Crystal	Symmetry	Theory	Remark	Result	observed
SmSnF7	P2_1/c	HSE	4f levels left out	theoretical VBM–CBM gap 7.66 eV	-
ScAuAl2	Cmcm	r²SCAN	-	electronic density of states at the Fermi level N(E_F) 0.46 per eV per atom	-
KBe2MoF8	R-3	r2SCAN+U	-	magnetisation μ_0M 0.22 T	-
ScZrAg	C2/m	r²SCAN	-	enthalpy of formation -0.12 eV per atom	-
Cs2ScW3O12	R-3m	r²SCAN	-	mean atomic volume 15.8 Å^3/atom	-
Cs2CuH4F10	P21/c	r²SCAN	-	net magnetic moment μ 0.06 Bohr magnetons per atom	-
SrCrTeO6	P312	r²SCAN	-	Curie-Weiss temperature θ_CW -22 K	-
HfNiRhSn	F-43m	r²SCAN	-	unscreened intraband plasma energy 3.73 eV; lowest plasmon frequency 14.67 eV; fraction of incident sunlight absorbed by an opaque specimen 52 %; visible transmittance T_vis at a film thickness of 10 nm 27 %; ⟨ε_2^inter⟩ (800–2500 nm) 22	-
ZrAgZn14	Amm2	r²SCAN	-	imaginary part of the dielectric constant due to interband transitions at 0.5 eV 113; imaginary part of the dielectric constant due to interband transitions at 0.75 eV 88; imaginary part of the dielectric constant due to interband transitions at 1 eV 66; imaginary part of the dielectric constant due to interband transitions at 1.25 eV 54; imaginary part of the dielectric constant due to interband transitions at 1.5 eV 46; imaginary part of the dielectric constant due to interband transitions at 2 eV 34	-
SbF3	Pnma	r2SCAN+rVV10	-	electron DOS mass m_de 6.3 m_0; N_c at 300 K 4e+20 cm^-3; CB1–CB2 separation 0.00 eV; effective mass of a hole (m*_h) 6.4 m_0; valence band DOS mass 21 m_0; hole effective density of states (Nv) at 300 K 2.4e+21 cm^-3	-
ThRhSb	F-43m	r2SCAN+rVV10	-	shear modulus 48.3 GPa; tensile modulus 128 GPa; Poisson's ratio 0.33; volumetric mass density 10.2 g/cm^3; K 124 GPa; elastic anisotropy index Aᵁ 0.46	-
ScZr2Zn	I4/mmm	r²SCAN	-	Sc 3d electron count per atom (filled states) 1.9; Sc 3d-band center vs. E_F (occupied states) -1.33 eV; Zr 4d electron count per atom (filled states) 3.3; Zr 4d-band center vs. E_F (occupied states) -1.30 eV; Zn 3d electron count per atom (filled states) 9.9; Zn 3d-band center vs. E_F (occupied states) -7.28 eV	-
Y2Ni5Si3	Ibam	r²SCAN	-	Bader partial charge averaged over Y sites 1.76 e; Bader partial charge averaged over Ni sites -0.69 e; Bader partial charge averaged over Si sites -0.03 e	-
Y2CoCuAl4	Amm2	r²SCAN	-	unscreened intraband plasma energy 3.57 eV; unscreened plasma energy (minimum over polarisation directions) 2.49 eV; lowest plasmon frequency 14.74 eV; fraction of incident sunlight absorbed by an opaque specimen 44 %; visible transmittance T_vis at a film thickness of 10 nm 23 %; spectral width of the hyperbolic regime 0.00 eV	-
Mg2Ga5	C2/m	r²SCAN	-	imaginary part of the dielectric constant due to interband transitions at 0.5 eV 178; imaginary part of the dielectric constant due to interband transitions at 0.75 eV 130; imaginary part of the dielectric constant due to interband transitions at 1 eV 90; imaginary part of the dielectric constant due to interband transitions at 1.25 eV 65; imaginary part of the dielectric constant due to interband transitions at 1.5 eV 50; imaginary part of the dielectric constant due to interband transitions at 2 eV 26	-
Y5Ga6	Cmmm	r²SCAN	-	PDOS(E_F) of yttrium 4d orbitals per eV per atom of Y 0.76; PDOS(E_F) of gallium 4s orbitals per eV per atom of Ga 0.008; PDOS(E_F) of gallium 4p orbitals per eV per atom of Ga 0.22	-
X1 phase yttrium oxyorthosilicate	-	r²SCAN	-	bulk modulus B 151 GPa	Y2SiO5 (C2/c): bulk modulus 108 GPa (polycrystal, impulse excitation)
Hf2NbGe6	C222	r²SCAN	-	L* 80; a* value 1; CIE b* -1; CIELAB chroma 2	-
Ba2ScZrSe6	Fm-3m	r2SCAN+rVV10	-	450 nm reflectance 37 %; 550 nm reflectance 30 %; 633 nm reflectance 30 %; 650 nm reflectance 30 %	-
BaIrAuGa2	P4/mmm	r²SCAN	-	enthalpy of formation -0.58 eV per atom	-
CaY2CSb	P4/mmm	r²SCAN	-	imaginary part of the dielectric constant due to interband transitions at 3 eV 9.0; imaginary part of the dielectric constant due to interband transitions at 5 eV 7.9	-
AgCu2SnTe4	I-42m	r2SCAN+rVV10	-	λ_dip (reflectance) 580 nm; reflectivity at the dip wavelength 23 %	-
Co5Rh	Cmmm	r²SCAN	-	enthalpy of formation 0.01 eV per atom	-
La2Pd4AgAs3	P-4m2	r²SCAN	-	small-sphere absorption in water over the 400–700 nm range 17 μm²/μm³; small-sphere absorption in water over the 700–1350 nm range 7.4 μm²/μm³	-